First-principles data

At the GW (G0W0 from PBE) level, GaAlO3 (Cm) shows a computed band gap of 5.21 eV. In experiments on GaAlO3 (alloy, R-3c), the band gap is 6.45 eV (film, XPS energy-loss onset).